DFT results

1. L10 PtPd: RPBE average volume per atom 15.7 Å³ per atom
2. trigonal In2NAs [P3m1], (0001) biaxial strain, ε = +1%: DFT (PBE) average volume per atom 22.6 Å³ per atom
3. trigonal CdMgTe2 [P3m1], (0001) biaxial strain, ε = -1.6%: PBE+D3(BJ) average volume per atom 33.0 Å³ per atom
4. CeAu4Si2 [Cmmm]: DFT (PBE) average volume per atom 19.1 Å³ per atom
5. trigonal YGaN2 [P3m1], (0001) biaxial strain, ε = -1.2%: PET-OMat-S (machine-learned potential) average volume per atom 15.0 Å³ per atom
6. Hf2Zr2C3N [R3m], +2% uniaxial strain along [0001]: DFT (LDA) average volume per atom 12.2 Å³ per atom
7. tetragonal CaCuSnO4 [I4mm]: DFT (PBEsol) average volume per atom 11.6 Å³ per atom
8. tetragonal InTe [I4/mcm], (001) biaxial strain, ε = +3%: SevenNet-l3i5 (machine-learned potential) average volume per atom 35.4 Å³ per atom; vs observed: unstrained InTe (Fm-3m): volume = 29.22 Å³/atom (diffraction)
9. PdSe2 [Pa-3]: PET-MAD-S 1.6 (machine-learned potential) average volume per atom 20.5 Å³ per atom; vs observed: PdSe2 (Pbca): volume = 21.20 Å³/atom (diffraction)
10. monoclinic Zr2TiPdSi4 [Pm], (001) biaxial strain, ε = -1.2%: PET-MAD-S 1.6 (machine-learned potential) average volume per atom 16.4 Å³ per atom
11. WC-type HfN: DFT (LDA) average volume per atom 11.5 Å³ per atom; vs observed: HfN (Fm-3m): volume = 11.53 Å³/atom (diffraction)
12. rhombohedral InGaSSe [R3m], uniaxial strain ε = +1.5% along [11-20]: PBE+D3(BJ) average volume per atom 25.4 Å³ per atom
13. Mo2AgTe4 [Fd-3m]: PET-OMat-S (machine-learned potential) average volume per atom 28.7 Å³ per atom
14. monoclinic GaAlO3: DFT (PBEsol) average volume per atom 10.1 Å³ per atom
15. monoclinic NbW2Ta [P2/m], (001) biaxial strain, ε = -0.8%: PET-OMat-S (machine-learned potential) average volume per atom 17.0 Å³ per atom
16. cubic RuSi2 [Fm-3m]: DFT (PBE) average volume per atom 15.3 Å³ per atom